Simulation summary

Task: estimate the HSE result for Mg2Sc2Hf2O9 in #165.
Answer: formation energy from the elements -3.38 eV/atom

Task: estimate the HSE result for K2O2 in #189.
Answer: calculated E_g^dir 4.09 eV

Q: What does r²SCAN give for LiCa2Rh2 in #71?
A: The largest site-resolved magnetic moment is 0.52 μB, the magnetization is 0.00 T, the absolute spin polarisation at the Fermi level is 0.00 % and the E(lowest non-FM order) − E(FM) is -8 meV per magnetic atom.

Q: What does r²SCAN give for Ru2GaGe in Fm-3m?
A: The formation energy from the elements is -0.30 eV/atom.

Q: What does GGA-PBEsol give for Al8Mo11ReN24 in #38?
A: The shear modulus G is 197 GPa and the Young's modulus E is 480 GPa.

Task: estimate the RPBE result for LaPt3Au2 in #160 (slab: large) (remark: relaxed again to a volume 10% larger than its try's).
Answer: O adsorption energy (RPBE) 0.81 eV

Task: estimate the a learned potential (on structures that it relaxed and DFT didn't) result for ordered Ta1.5Nb0.5Ni in #42 (ion: Ni, by: vacancy, directions: 1).
Answer: ML-potential V_Ni hopping barrier E_mig for the easiest percolating pathway 0.96 eV

Q: What does HSE give for SiP in Cmc21?
A: The cell volume per atom is 23.3 Å3/atom.
Measurements on it find a volume of 20.64 Å³/atom (293 K, diffraction).

Q: What does r²SCAN give for RbCa6Nb16O32 in #3?
A: The cell volume per atom is 13.6 Å3/atom.

Task: estimate the r²SCANh result for NbBO4 in I41/amd.
Answer: calculated E_g^dir 4.05 eV, calculated band-gap energy (incl. SOC) 4.03 eV, D_calc 5.28 g/cm³ and formation energy with respect to competing phases -57 meV per atom
Experimentally, it has a density of 5.27 g/cm³ (zircon type, X-ray density).

Q: What does r²SCAN give for RhV4S8 in #2?
A: The cell volume per atom is 17.0 Å3/atom.

Task: estimate the r²SCAN result for Ti4MoC5 in R-3m.
Answer: formation energy from the elements -0.80 eV/atom

Task: estimate the r²SCAN result for K2Os2O9 in #2.
Answer: D_calc 4.92 g/cm³, formation energy with respect to competing phases -11 meV per atom and cohesive energy E_c 4.64 eV/atom

Q: What does DD-r²SCANH with spin-orbit coupling give for orthorhombic ZnSiN2 in Pna21?
A: The bandgap difference (lowest direct − fundamental, DD-r2SCANH) is 0.34 eV.

Q: What does r²SCAN+rVV10 give for Sm4(HO2)(SeO4)4(OH)3 in #1?
A: The bulk modulus K is 51 GPa.

Q: What does HSE06+D3 give for AsSBr in #14?
A: The cell volume per atom is 24.8 Å3/atom.